| Compound | Symmetry | measured | Method | Remark | Result |
|---|---|---|---|---|---|
| GaMnSc | Imma, orthorhombic | - | r2SCAN | - | elastic stiffness C44 67.2 GPa; elastic stiffness C55 65.8 GPa; elastic stiffness C66 56.7 GPa |
| Br₃V | P-1, triclinic | - | r2SCAN+U+rVV10 | - | elastic stiffness C44 6.2 GPa; elastic stiffness C55 6.1 GPa; elastic stiffness C66 20.1 GPa; elastic stiffness C14 0.4 GPa; elastic stiffness C15 -1.4 GPa; elastic stiffness C16 -1.6 GPa |
| PrNiGa2 | Cmmm | - | r2SCAN | - | elastic stiffness C11 180 GPa; elastic stiffness C12 53.1 GPa; elastic stiffness C13 53.4 GPa; elastic stiffness C22 193 GPa; elastic stiffness C23 63.7 GPa; elastic stiffness C33 153 GPa |
| Ir₂NiZn₃ | Cmmm, orthorhombic | - | r2SCAN | - | elastic stiffness C44 126 GPa; elastic stiffness C55 133 GPa; elastic stiffness C66 49.7 GPa |
| ZnNi2O4 | I41/amd | - | r2SCAN+U | - | elastic stiffness C11 309 GPa; elastic stiffness C12 100 GPa; elastic stiffness C13 144 GPa; elastic stiffness C33 247 GPa; elastic stiffness C44 86.8 GPa; elastic stiffness C66 37.8 GPa |
| NiRuScY | P4mm, tetragonal | - | r2SCAN | - | elastic stiffness C11 216 GPa; elastic stiffness C12 60.1 GPa; elastic stiffness C13 71.8 GPa; elastic stiffness C33 202 GPa; elastic stiffness C44 42.4 GPa; elastic stiffness C66 47.4 GPa |
| Ca₂Sb₂Zn | Pnma, orthorhombic | - | r2SCAN+rVV10 | - | elastic stiffness C11 40.0 GPa; elastic stiffness C12 26.4 GPa; elastic stiffness C13 17.8 GPa; elastic stiffness C22 107 GPa; elastic stiffness C23 38.1 GPa; elastic stiffness C33 83.1 GPa |
| F₂HfO₆P₂ | P-3m1, trigonal | - | r2SCAN+rVV10 | - | elastic stiffness C11 181 GPa; elastic stiffness C12 46.7 GPa; elastic stiffness C13 16.7 GPa; elastic stiffness C33 17.2 GPa; elastic stiffness C44 29.1 GPa; elastic stiffness C14 -15.3 GPa |
| AgCuSr₃ | C2/m, monoclinic | - | r2SCAN | - | elastic stiffness C11 31.3 GPa; elastic stiffness C12 12.1 GPa; elastic stiffness C13 10.5 GPa; elastic stiffness C22 38.9 GPa; elastic stiffness C23 13.0 GPa; elastic stiffness C33 35.5 GPa |
| ScZr3C2Te2 | P3m1 | - | r2SCAN | - | elastic stiffness C11 240 GPa; elastic stiffness C12 68.5 GPa; elastic stiffness C13 80.3 GPa; elastic stiffness C33 252 GPa; elastic stiffness C44 103 GPa; elastic stiffness C14 1.7 GPa |
| BaCu3Sb2 | C2/m | - | r2SCAN | elastically unstable | elastic stiffness C11 86.6 GPa; elastic stiffness C12 42.8 GPa; elastic stiffness C13 22.1 GPa; elastic stiffness C22 105 GPa; elastic stiffness C23 47.1 GPa; elastic stiffness C33 55.3 GPa |
| AgAl₂LiTe₄ | I-4, tetragonal | - | r2SCAN+rVV10 | - | elastic stiffness C11 54.1 GPa; elastic stiffness C12 30.5 GPa; elastic stiffness C13 34.3 GPa; elastic stiffness C33 51.8 GPa; elastic stiffness C44 22.3 GPa; elastic stiffness C66 19.8 GPa |
| BaErMn₂O₅ | P4/nmm, tetragonal | - | r2SCAN+U | - | elastic stiffness C11 347 GPa; elastic stiffness C12 92.1 GPa; elastic stiffness C13 58.5 GPa; elastic stiffness C33 169 GPa; elastic stiffness C44 55.7 GPa; elastic stiffness C66 63.6 GPa |
| PCl5 | C2/m | - | r2SCAN+rVV10 | - | elastic stiffness C44 7.9 GPa; elastic stiffness C55 8.9 GPa; elastic stiffness C66 6.2 GPa; elastic stiffness C15 -3.8 GPa; elastic stiffness C25 6.2 GPa; elastic stiffness C35 1.8 GPa |
| Cu₃ScY₂ | P4/mmm, tetragonal | - | r2SCAN | - | elastic stiffness C11 130 GPa; elastic stiffness C12 55.2 GPa; elastic stiffness C13 55.4 GPa; elastic stiffness C33 135 GPa; elastic stiffness C44 38.4 GPa; elastic stiffness C66 42.2 GPa |
| Co₂In₃Zr₃ | P-62m, hexagonal | - | r2SCAN | - | elastic stiffness C11 197 GPa; elastic stiffness C12 74.6 GPa; elastic stiffness C13 78.0 GPa; elastic stiffness C33 172 GPa; elastic stiffness C44 76.0 GPa |
| Al₂InZn₂ | I4/mmm, tetragonal | - | r2SCAN | - | elastic stiffness C11 121 GPa; elastic stiffness C12 59.1 GPa; elastic stiffness C13 23.9 GPa; elastic stiffness C33 155 GPa; elastic stiffness C44 39.3 GPa; elastic stiffness C66 22.4 GPa |
| Ag₂Al₂La | I4/mmm, tetragonal | - | r2SCAN | - | elastic stiffness C11 133 GPa; elastic stiffness C12 38.8 GPa; elastic stiffness C13 68.1 GPa; elastic stiffness C33 110 GPa; elastic stiffness C44 37.7 GPa; elastic stiffness C66 29.9 GPa |
| IrPt4Zn5 | P4/mmm | - | r2SCAN | - | elastic stiffness C11 326 GPa; elastic stiffness C12 114 GPa; elastic stiffness C13 183 GPa; elastic stiffness C33 219 GPa; elastic stiffness C44 91.6 GPa; elastic stiffness C66 68.4 GPa |
| jimboite (B₂Mn₃O₆) | - | - | r2SCAN+U | - | elastic stiffness C11 252 GPa; elastic stiffness C12 100 GPa; elastic stiffness C13 95.1 GPa; elastic stiffness C22 199 GPa; elastic stiffness C23 74.0 GPa; elastic stiffness C33 219 GPa |
| Ba5SrO6 | C2/m | - | r2SCAN | - | elastic stiffness C44 41.5 GPa; elastic stiffness C55 41.9 GPa; elastic stiffness C66 38.6 GPa; elastic stiffness C15 -3.4 GPa; elastic stiffness C25 3.1 GPa; elastic stiffness C35 -0.2 GPa |
| Ga₁₀O₂₀PtSr₃ | C2/m, monoclinic | - | r2SCAN | - | elastic stiffness C44 65.3 GPa; elastic stiffness C55 54.5 GPa; elastic stiffness C66 33.7 GPa; elastic stiffness C15 7.7 GPa; elastic stiffness C25 10.9 GPa; elastic stiffness C35 -3.9 GPa |
| Cu(NH₃)₂CO₃ | P2₁/c, monoclinic | - | r2SCAN+rVV10 | - | elastic stiffness C11 49.5 GPa; elastic stiffness C12 22.8 GPa; elastic stiffness C13 22.2 GPa; elastic stiffness C22 51.0 GPa; elastic stiffness C23 24.5 GPa; elastic stiffness C33 40.9 GPa |
| CuS₄Y₂ | P2₁/c, monoclinic | - | r2SCAN | - | elastic stiffness C11 124 GPa; elastic stiffness C12 56.9 GPa; elastic stiffness C13 55.4 GPa; elastic stiffness C22 153 GPa; elastic stiffness C23 37.5 GPa; elastic stiffness C33 83.1 GPa |
| Ca3Ni4Si4 | Immm | - | r2SCAN | - | elastic stiffness C44 47.7 GPa; elastic stiffness C55 53.1 GPa; elastic stiffness C66 41.0 GPa |
| In₃Pt₁₂Ti | P4/mmm, tetragonal | - | r2SCAN | - | elastic stiffness C11 307 GPa; elastic stiffness C12 188 GPa; elastic stiffness C13 188 GPa; elastic stiffness C33 301 GPa; elastic stiffness C44 90.1 GPa; elastic stiffness C66 95.3 GPa |
| CdF₆V | P-1, triclinic | - | r2SCAN+U | - | elastic stiffness C24 13.6 GPa; elastic stiffness C25 -10.5 GPa; elastic stiffness C26 1.7 GPa; elastic stiffness C34 -1.0 GPa; elastic stiffness C35 0.1 GPa; elastic stiffness C36 -0.3 GPa |
| CuMn₂Pd₃ | Pmmm, orthorhombic | - | r2SCAN | - | elastic stiffness C44 95.4 GPa; elastic stiffness C55 58.6 GPa; elastic stiffness C66 98.6 GPa |
| MgHgSe2 | Pna21 | - | r2SCAN+rVV10 | - | elastic stiffness C11 71.4 GPa; elastic stiffness C12 44.0 GPa; elastic stiffness C13 37.5 GPa; elastic stiffness C22 70.0 GPa; elastic stiffness C23 37.2 GPa; elastic stiffness C33 83.7 GPa |
| ε-FeSi | P213 | C11 = 316.7 GPa (single crystal, 300 K), C12 = 112.9 GPa (single crystal, 292.8 K, ultrasonic pulse-echo), C44 = 139.2 GPa (single crystal, 6.5 K, ultrasonic pulse-echo) | r2SCAN | - | elastic stiffness C11 367 GPa; elastic stiffness C12 112 GPa; elastic stiffness C44 139 GPa |
| SnP2O7 | P21/c | - | r2SCAN | - | elastic stiffness C11 55.9 GPa; elastic stiffness C12 23.2 GPa; elastic stiffness C13 21.8 GPa; elastic stiffness C22 126 GPa; elastic stiffness C23 33.7 GPa; elastic stiffness C33 105 GPa |
| O₆Sb₂W | P-1, triclinic | - | r2SCAN | - | elastic stiffness C45 1.0 GPa; elastic stiffness C46 -2.5 GPa; elastic stiffness C56 -2.8 GPa |